First-principles data

When Fe4GeSi3 (R3) (-1% biaxial strain in the (0001) plane) is calculated with PBEsol, the atomic volume is 11.0 Å3/atom. When MoTiCN (P3m1, no. 156) is calculated with PBEsol (remark: without LO-TO splitting), the highest phonon wavenumber at q = 0 (without LO–TO splitting) is 656 1/cm. Experimentally, PtCo (P4/mmm) at ambient pressure has a volume of 13.34 Å³/atom (diffraction). When Bh PtCo (at 2 GPa) is calculated with PBEsol, the atomic volume is 13.0 Å3/atom. We ran SevenNet-0 (machine-learned potential) on CrTiCN (R3m, no. 160) (remark: not the ground state) and found that its atomic volume is 9.1 Å3/atom. We ran PBE on Sc₅N₄P (R-3m, no. 166) (+4.5% biaxial strain in the (11-20) plane, other dimensions held) and found that its D(E) averaged from about 0.2 eV below to about 0.2 eV above EF is 0.188 states/eV per atom, its energy relative to the unstrained structure is 57.02 meV atom⁻¹ and its mean biaxial stress (tension positive) is 14.45 GPa. We ran PBE+U on Sn₃CrCsO₈ (Cm, no. 8) and found that its net magnetization is 0.23 Bohr magnetons per atom. We ran r²SCAN on ordered Sn₀.₂₅Ge₀.₇₅ (P-6m2, no. 187) (+1% biaxial strain in the (0001) plane) and found that its atomic volume is 26.2 Å3/atom. When SnAu₄Mg (F-43m, no. 216) is calculated with rSCAN, the D(E) averaged from about 0.2 eV below to about 0.2 eV above EF is 0.287 states/eV per atom. We ran MS2 on D022 NbAl3 (I4/mmm) (+0.75% biaxial strain in the (001) plane) and found that its D(E) averaged from about 0.2 eV below to about 0.2 eV above EF is 0.122 states/eV per atom, its energy relative to the unstrained structure is 1.863 meV atom⁻¹ and its mean biaxial stress (tension positive) is 2.469 GPa. When ZrGeO₄ (Cmmm, no. 65) is calculated with PBE, the electron effective mass m* is 0.36 m₀. We ran HSE06 on a two-dimensional (2D) nanosheet of Ge₂SbScSe₅ (-1% biaxial strain in its plane) and found that its calculated direct band gap is 0.962 eV. Experimentally, MoB (I41/amd) has a = 3.11, c = 16.95 Å (tetragonal) and a density of 8.8 g/cm³ (α). We ran PBEsol on α-MoB and found that its lattice constant a is 3.104 Å, its c is 16.90 Å, its ρ is 8.711 g/cm^3, its mean nearest-neighbour distance is 2.084 Å, its shortest B nearest-neighbour distance is 1.864 Å and its maximum first-shell bond length around boron is 1.864 Å.